{"formula": "Ag", "case": "slab model of the (001) surface, around 12 angstroms thick, outermost silver swapped out for copper", "xc": "revPBE", "work function [eV]": 4.22}
{"formula": "6H-SiC", "sg": "P63mc", "case": "Sb substituting for Si (site 2 of 3), 1 in 24", "xc": "TASK", "remark": "doubtful", "net spin magnetization integrated over the cell [μ_B]": 0.435, "highest spin moment of any atom [μ_B]": 0.021}
{"formula": "Mn2BaAs2", "sg": "I4/mmm", "case": "(101) surface, slab thickness = 11.2 Å", "xc": "PET-OMat-S (machine-learned potential)", "remark": "not the ground state", "surface energy per unit area [J/m²]": 0.80}
{"formula": "Mo2Se3Te", "sg": "P3m1", "case": "Bi substituting for Se (site 2 of 3), 1 in 12", "xc": "B3LYP", "theoretical maximum gap around the Fermi energy [eV]": 0.677, "theoretical highest occupied to lowest unoccupied eigenvalue gap [eV]": 0.000, "observed": "Mo2Se3Te (alloy, P63/mmc): optical gap = 1.42 eV (1 layer, photoluminescence peak)"}
{"formula": "ScS", "sg": "Immm", "case": "zirconium substitutional on scandium, 12.5% Zr doping, -0.75% biaxial strain in the (110) plane", "xc": "LDA", "density of states within about 0.4 eV of the Fermi energy [states/eV per atom]": 0.511}
{"formula": "Ir2Pd", "sg": "I4/mmm", "case": "(100) surface, 4.1 Å film", "xc": "PET-OMAD-S (machine-learned potential)", "surface energy per unit area [J/m²]": 2.74}
{"formula": "GaAs", "sg": "P-3m1", "case": "Si substituting for Ga, 1 in 18", "xc": "LDA", "density of states within about 0.4 eV of the Fermi energy [states/eV per atom]": 0.469}
{"formula": "Sc2Se2Te", "sg": "R-3m", "case": "freestanding sheet, 3L", "xc": "optB86b-vdW", "EA [eV]": 4.79}